We ran DFT-r2SCAN on BaCaOSe in P63mc, #186 and found that its formation energy from the elements is -2.54 eV atom⁻¹. We ran DFT-PBEsol on Ti2AgZn in I4/mmm and found that its volume per atom is 15.6 Å³ per atom. When ScPt2Ga in P63/mmc, #194 is calculated with PET-OMat-S (machine-learned potential), the volume per atom is 17.5 Å³ per atom. When Ge3S5Se in Cm, #8 is calculated with PET-MAD-S 1.6+D3(BJ) (machine-learned potential), the bulk modulus B is 46 GPa. We ran vdW-DF3-opt2 on SrRu2O6 in P-31m (+2.25% shear strain between [1-100] and [0001]) and found that its lowest optical-branch frequency at the BZ center (negative for an imaginary mode) is 99.36 cm-1. When stannite Cu2ZnGeSe4 in I-42m (-2.4% uniaxial strain along [100]) is calculated with PET-MAD-S 1.6 (machine-learned potential), the volume per atom is 21.7 Å³ per atom. When unstrained Cu2ZnGeSe4 (I-42m) is measured, the volume is 21.73 Å³/atom (diffraction). When CaCP2 in R-3m, #166 is calculated with MS2, the calculated direct band gap is 1.127 eV. We ran DFT-r2SCAN on Sn7S2Se2Te3 in C2/m, #12 (using the Pb7S2Se2Te3 cell parameters) and found that its lowest optical-branch frequency at the BZ center (negative for an imaginary mode) is -101.0 cm-1. We ran DFT (LDA) on ordered MgS0.2Te0.8 in I-4, #82 and found that its formation energy from the elements is -0.93 eV atom⁻¹. When CsKLi4AsP in Pmm2, #25 is calculated with DFT-HSE06 (remark: without LO-TO splitting), the highest optical phonon frequency at Γ is 463 cm-1. We ran DFT-r2SCAN on RbAg3Se2 in P-3m1, #164 and found that its formation energy from the elements is -0.50 eV atom⁻¹. When beta-Ga2O3 in C2/m is calculated with PET-MAD-S 1.6 (machine-learned potential), the direction-averaged lattice contribution to the thermal conductivity at 300 K is 17.22 W/m-K and the isotropic average of the lattice thermal conductivity tensor at 300 K in the absence of isotopic disorder is 17.40 W/m-K. In the lab, it shows a thermal conductivity of 21 W/(m K) (β). When Sr2Bi2O7 in Imma, #74 is calculated with MACE-MPA-0 (machine-learned potential), the lowest optical-branch frequency at the BZ center (negative for an imaginary mode) is 48.19 cm-1. When InBiS3 in Cmc21 is calculated with rVV10, the formation energy from the elements is -0.54 eV atom⁻¹. When Li2InAlS4 in I-4, #82 is calculated with DFT-r2SCAN, the crystal density is 2.771 g/cm3, the average nearest-neighbor distance ⟨dNN⟩ is 2.332 Å, the lattice parameter a is 5.637 Å, the cell parameter along the c axis is 10.71 Å and the S–neighbour distance averaged over the 4 closest atoms is 2.404 Å. When SrGaB2S6 in R-3 is calculated with DFT-PBEsol, the formation energy from the elements is -0.66 eV atom⁻¹.